- ordered YPt₅Al₀.₅Ga₁.₅ in Amm2: r2SCAN volume 16 Å³ per atom
- Sr-åkermanite (Sr₂MgSi₂O₇) in P4̄2₁m: mBJ electron effective mass 0.54 electron masses
- Mg₂PdIn in P4/mmm: MS2 (remark: doubtful: the cell and its end members may not have kept one structure) energy of mixing from Pd3In and Mg3In in the Pm-3m structure -165.3 meV/atom
- GeS in Amm2, Sb_{Ge} defect (4-fold site), sublattice concentration 1/12: rVV10 density of states within about 0.4 eV of the Fermi level 0.163 states/eV per atom
- In₄Ga₃Sb₇ in R3, Sbᵢ[0] defect, 28-atom cell, μ_i = μ_i(pure element): MS-PBEl (remark: doubtful: it includes the strain energy of another functional's geometry) formation energy 2.7 eV
- Ca₂AuCu₃Ge₄ in P4̄m2, Pt_{Au} defect, sublattice concentration 1/4: r²SCAN+SOC substitution energy -0.9 eV
- Ag₂SiTe₃ in P2₁/c: PBEsol lattice constant a 7.086 Å, lattice constant b 7.261 Å, lattice constant c 14.64 Å, density 6.223 g/cm³, mean distance to the nearest neighbour 2.604 Å, β of the conventional cell 117.4 °
- HfZr₂Rh₂NiAl₃(010) in Amm2, 12.1-Å-thick slab: r2SCAN work function 3.8 eV
- ZrTiMoPd in F-43m, (110) surface, 4.5 Å film: r2SCAN surface energy 1.9 J/m²
- Bi₃SbS₆(110) in Cmc2₁, 8.5-Å-thick slab: r²SCAN+D3(BJ) electron affinity 3.7 eV
- Rb₂NaMnO₄ in P2₁/m, S_{O} defect (site 1 of 3), sublattice concentration 1/16: PBEsol substitution energy 1.9 eV
- Fe2B in I4/mcm, (100) surface, 10.0 Å film: PBEsol+DMFT calculated band gap 0.0 eV; vs lab value: bulk Fe2B (I4/mcm): band gap 0 eV (a metal, no gap)
- Ti4Co7Ge3Si3 in R3m: PBEsol density of states within about 0.4 eV of the Fermi level 0.745 states/eV per atom
- TiNiGe in Pnma: r2SCAN volume 14 Å³ per atom
- SrCa3Ge2 in Pmc21, (110) surface, 8.5 Å film: PBEsol ionization energy 2.5 eV
- SrMg2Ag4 in I4/mmm: PET-OMAD-S (machine-learned potential) volume 21 Å³ per atom
- CsCaI₃ in R3̄c: EV93 electron effective mass 0.84 electron masses
- Pd₅S₂ in P1̄: rev-vdW-DF2 density of states within about 0.4 eV of the Fermi level 0.621 states/eV per atom
- La5Rh2Ge in Fmmm, neutral La-on-Rh antisite, 32-atom cell, from the pure elements: BEEF-vdW (remark: doubtful: it includes the strain energy of another functional's geometry) formation energy 3.2 eV
- Ba3Pt7Ga2 in C2/m: PBEsol (remark: doubtful: it relaxed to a cell whose proportions differ from the given one's by over 8%) formation energy -0.8 eV per atom
- TiAl in R-3m, (0001) surface, 9.1 Å film: LDA density of states within about 0.2 eV of the Fermi level 0.511 states/eV per atom
- Ba₂AuO₂Br in R3̄m, Te_{Br} defect, sublattice concentration 1/4: PBEsol substitution energy 3.1 eV
- PbBiSbO6 in P312: optB88-vdW longitudinal speed of sound in a polycrystal 4.283 km/s, transverse speed of sound in a polycrystal 2.217 km/s, elastic Debye temperature 292.5 K
- CdHg₂S₃ in C2, Vac_{S}[0] defect (3-fold site), 24-atom cell, μ_i = μ_i(pure element): r²SCAN+D3(BJ) formation energy 1.8 eV
- Co3IrAl2Ga2 in Pmmm: PBEsol+DMFT calculated band gap 0.0 eV
- Au₄CuInSn₆ in R3, Vac_{Au}[0] defect (site 4 of 4), 24-atom supercell: PBEsol+D3(BJ) density of states within about 0.4 eV of the Fermi level 0.409 states/eV per atom
- ordered PtS₀.₅Se₀.₇₅Te₀.₇₅, Bi_{Te} defect (site 1 of 3) in a sheet, sublattice concentration 1/6: r²SCAN+D3(BJ)-ATM substitution energy 0.2 eV
- Y₇In₂Se₃ in C2/m: PBEsol formation energy -1.0 eV per atom
- rock-salt SrO in Fm3̄m, Bi_{Sr} defect, sublattice concentration 1/16: LDA (remark: doubtful) net spin moment of the cell 0.000 μB, largest spin moment on one atom 0.000 μB
- fluorite-type PtSn₂, W_{Pt} defect, sublattice concentration 1/8: PBEsol density of states within about 0.4 eV of the Fermi level 0.429 states/eV per atom
- alpha-AgGaO2 in R-3m, Sc substituting for Ga, 1 in 7: PET-OMat-S+D3(BJ) (machine-learned potential) substitution energy -3.8 eV
- NaSe in P6₃/mmc: HSE06 formation energy -0.9 eV per atom; vs lab value: formation enthalpy -193.9 kJ/mol (reaction calorimetry in liquid ammonia)